SiSn (P63/mmc), (0001) surface, 6.9 Å film, hydrogen-capped / HSE06@PBE / calculated band gap: 1.32 eV
Hf2TiS6 (C2/m), sheet, 1 layer / LDA / hole mass (harmonic mean over directions): 0.187 m_e
Ge5SiN8 (Pm), neutral N vacancy (site 2 of 8), 28-atom cell, from the pure elements / GGA-PBEsol / formation energy: 3.51 eV
M'-YTaO4(010) surface, t_film = 5.4 Å / GGA-PBEsol / ionization energy: 7.69 eV
PtPdGe2 (Pmc21), (010) surface, 12.3 Å film / r²SCAN / work function: 4.74 eV
ZnCd2S3 (No. 36) / GGA-PBE / density: 4.465 g/cm³ / mean distance to the nearest neighbour: 2.429 Å / lattice constant a: 12.24 Å / lattice constant b: 7.071 Å / lattice constant c: 6.638 Å / mean distance from Cd to its 4 nearest neighbours: 2.567 Å
TaVCN (No. 8) / MACE-MPA-0 (machine-learned potential) / transverse speed of sound in a polycrystal: 3.212 km/s / elastic Debye temperature: 495.2 K
SnGeSeO3, atomically thin sheet / PET-MAD-S 1.6 (machine-learned potential) (remark: doubtful: the cell and its end members may not have kept one structure) / energy of mixing from SnGeO4 and SnGeSe4 as such sheets: 114.3 meV/atom
AgGaS2, film, in (110) orientation,, thickness ≈ 8 Å, indices referred to the ordered cell, Te substituted for the outermost S / GGA-PBE / mean distance to the nearest neighbour: 2.398 Å / height between the outermost atoms: 7.996 Å / distance from a replaced site to the nearest atom of the rest of the film: 2.518 Å
Hf2TaNbWC5 (No. 8) / r²SCAN / mean distance from Nb to its 6 nearest neighbours: 2.258 Å / mean distance from W to its 6 nearest neighbours: 2.226 Å
TaRe2(110) surface (No. 139), t_film = 4.5 Å / GGA-PBEsol / mean distance to the nearest neighbour: 2.532 Å / distance between the film's outermost nuclei: 2.245 Å / shortest distance between two atoms: 2.475 Å
MnFe6 (No. 12) / r²SCAN / calculated band gap: 0.00 eV
L10 NiPd (No. 123) / revTPSS / density of states within about 0.4 eV of the Fermi level: 1.355 states/eV per atom / spin polarisation near the Fermi level: -61.75 % / largest spin moment on one atom: 0.818 μB
BP (No. 194), atomically thin sheet, 2 layers thick / vdW-DF-cx / cleavage energy: 0.48 J/m²
ordered Hf0.5Zr0.5C (No. 166), Ge substituting for C (Ge_C), 1 out of 32 / r2SCAN+rVV10 (remark: doubtful: the k-mesh, or the interpolation on it, may be too coarse) / density of states within about 0.4 eV of the Fermi level: 0.091 states/eV per atom
CoNiGeSi(001) surface (No. 4), t_film = 9.1 Å / GGA-PBEsol / density of states within about 0.2 eV of the Fermi level: 0.459 states/eV per atom
WNbO4(010) surface (No. 65), t_film = 14.1 Å / GGA-PBEsol / density of states within about 0.2 eV of the Fermi level: 0.491 states/eV per atom
CrSiTe3, neutral Cr antisite on the Si site (Cr_Si) in a sheet, supercell size: 30 atoms, reference: pure elements / SevenNet-0+D3(BJ) (machine-learned potential) / formation energy: 0.82 eV
β-Y2Si2O7 / GGA-PBEsol / formation energy: -3.33 eV per atom
CdCoBr4, atomically thin sheet / GGA-PBE (remark: doubtful) / lattice constant a: 3.881 Å / lattice constant b: 6.791 Å / mean distance to the nearest neighbour: 2.635 Å
TiSSe (No. 186), atomically thin sheet, layer count 1 / PBE+D3(BJ) / formation energy: -1.17 eV per atom
CuZnS2(010) surface (No. 26), t_film = 13.0 Å / GGA-PBE / density of states within about 0.2 eV of the Fermi level: 0.729 states/eV per atom
Pt2InAs (No. 31) / GGA-PBE / density of states within about 0.2 eV of the Fermi level: 0.288 states/eV per atom
Fe2Ni, film, in (10-10) orientation,, around 10 Å thick, {211} surface in the parent cubic setting, substitutional Al on the outermost Fe sites / GGA-PBE / magnetic moment: 1.07 μB per atom
SnGe2SeTe2 (No. 156), neutral Se monovacancy (V_Se), supercell size: 24 atoms / rev-vdW-DF2 / mean outward shift of the defect site's first shell of neighbours: -0.122 Å / largest shift of a host atom: 0.208 Å
rock-salt LiCl(110) surface, t_film = 8.9 Å / HSE06@PBE / calculated band gap: 6.26 eV; vs measured: bulk LiCl (Fm-3m): band gap 9.4 eV
Y4P2S3 (P-6m2) / GGA-PBEsol / volume: 23.8 Å³ per atom
ordered Mg0.5Cd0.5F2(100) surface (No. 65), t_film = 7.0 Å / GGA-PBEsol / mean distance to the nearest neighbour: 2.021 Å / distance between the film's outermost nuclei: 6.855 Å / shortest distance between two atoms: 1.907 Å
AuCu3-type YSn3 / r²SCAN / density of states within about 0.4 eV of the Fermi level: 0.446 states/eV per atom
TiS3 (No. 11) / HSE / calculated smallest direct gap: 1.116 eV; vs measured: band gap 1.3 eV
Ga2AlN3 (Cm) / HSE06@PBE / calculated widest gap near the Fermi level: 3.908 eV / calculated gap between filled and empty levels: 3.908 eV; vs measured: Ga2AlN3 (alloy, P63mc): band gap 4.09 eV (film, photoluminescence peak)
ordered Hf0.25Zr0.5Ti0.25N (No. 10) / r2SCAN+rVV10 / density of states within about 0.4 eV of the Fermi level: 0.365 states/eV per atom